Zr₂SiGeO₈ [#119]
functional: r²SCAN
calculated Eg: 5.22 eV

TaNbCo₂Si₄ [#115]
functional: GGA-PBEsol
remark: without LO-TO splitting
highest-frequency Γ mode without LO–TO splitting: 419 cm^-1

Cr₃Fe₃Ga₂ [#47]
functional: GGA-PBEsol
remark: doubtful
ρ: 8.266 g/cm³
⟨dNN⟩: 2.447 Å
unit-cell parameter a: 3.079 Å
cell length b: 3.930 Å
length of lattice vector c: 7.685 Å
average distance from the Cr site to its 12 nearest neighbors: 2.565 Å

C₁₀H₄N₄S₄ [#14]
functional: PET-MAD-S 1.6+D3(BJ) (machine-learned potential)
formation energy: 0.09 eV per atom

HfZr2S4Se2 [P-3m1]
functional: MACE-MPA-0+D3(BJ) (machine-learned potential)
formation energy: -1.57 eV per atom

NaCaLaBr6 [P3], on the lattice of NaPbLaBr6
functional: AM05
calculated minimum vertical band gap: 3.172 eV

V₃Nb₅ [#123], fixed V₃Mo₅ cell
functional: AM05
mean density of states in a window of roughly ±0.2 eV centred on EF: 1.472 states/eV per atom

CH₄N₂O [#18]
functional: rVV10
hole effective mass (harmonic mean over directions): 2.860 m_e

ordered Hf₀.₅Ti₀.₅Ag₅ [#139], uniaxial strain ε = +1% along [001]
functional: r²SCAN
average Poisson strain: -0.425 %

Rb₂Sn₂SbBi [#156]
functional: GGA-PBEsol
elastic stiffness coefficient c44: 13.52 GPa
Hill-averaged Poisson ratio: 0.261
isotropic aggregate VP: 2.719 km s⁻¹
polycrystalline transverse sound velocity: 1.546 km s⁻¹
Debye temperature from elastic wave velocities: 151.0 K

RbAsS₃ [#71]
functional: GGA-PBEsol
formation energy: -0.47 eV per atom

anatase-type stannic oxide [#141]
functional: GGA-PBEsol
volume per atom: 13.7 Å^3/atom
expt.: SnO2 (P42/mnm): volume = 11.92 Å³/atom (diffraction)